Simulation summary

Q: What does r2SCANh give for Bi4Ge3O12 [I-43d]?
A: The compression modulus is 58 GPa.

Task: estimate the r2SCAN+D3 result for cubic AgBiBr6Cs2.
Answer: compression modulus 26 GPa
Experimentally, it has a bulk modulus of 27.3 GPa.

Q: What does DFT-r2SCAN give for zinc-blende AsIn?
A: The compression modulus is 57 GPa.
In experiments on AsIn (F-43m), the bulk modulus is 58 GPa (300 K).

Q: What does B3LYP give for spinel Ga2O4Zn [No. 227]?
A: The compression modulus is 183 GPa.
When it is measured, the bulk modulus is 233 GPa (spinel).

Q: What does HSE06+D3 give for sperrylite (As2Pt)?
A: The compression modulus is 180 GPa.
In experiments on it, the bulk modulus is 224 GPa (cubic pyrite, powder, synchrotron X-ray diffraction in diamond anvil cell).

Q: What does HSEsol give for CoFe2O4 [No. 74]?
A: The compression modulus is 209 GPa.
Experimentally, CoFe2O4 (inverse spinel, Fd-3m) has a bulk modulus of 179.4 GPa (298 K, reciprocal of measured compressibility).

Task: estimate the r2SCAN+D3 result for thenardite-type Cd2O4Si.
Answer: compression modulus 134 GPa
Experimentally, Cd2O4Si (Fddd) has a bulk modulus of 119.5 GPa (thenardite structure, high-pressure structure refinement).

Task: estimate the vdW-DF2 result for cubic perovskite BaO3Zr.
Answer: compression modulus 141 GPa

Task: estimate the DFT-r2SCAN result for rutile FeF2 [P42/mnm].
Answer: compression modulus 112 GPa
As measured, it has a bulk modulus of 101 GPa (rutile, ultrasonic).

Q: What does vdW-DF3-opt2 give for Al2FeO4 spinel?
A: The compression modulus is 194 GPa.
As measured, Al2FeO4 (Fd-3m) has a bulk modulus of 193.9 GPa (normal spinel, literature compression study).

Q: What does revPBE+D3 give for brucite H2MgO2 [No. 164]?
A: The compression modulus is 58 GPa.
As measured, it has a bulk modulus of 46 GPa (Brillouin scattering).

Q: What does BLYP give for pyrite-type MnS2?
A: The compression modulus is 48 GPa.
Experimentally, MnS2 (Pa-3) has a bulk modulus of 76 GPa (hauerite, static compression).

Task: estimate the HSE06+D3, Reuss's bound, as under hydrostatic pressure result for Ca2CuO3 [Immm].
Answer: compression modulus 127 GPa

Task: estimate the HSEsol result for theta-Al2Cu.
Answer: compression modulus 110 GPa
As measured, Al2Cu (I4/mcm) has a bulk modulus of 113.4 GPa (4.2 K, ultrasonic pulse-echo).

Task: estimate the HSE06+D3 result for Cr2AlC MAX phase [P63/mmc].
Answer: compression modulus 124 GPa
Experimentally, it has a bulk modulus of 165 GPa (MAX phase).

Task: estimate the revPBE+D3 result for Ca2Fe2O5 [Pnma].
Answer: compression modulus 122 GPa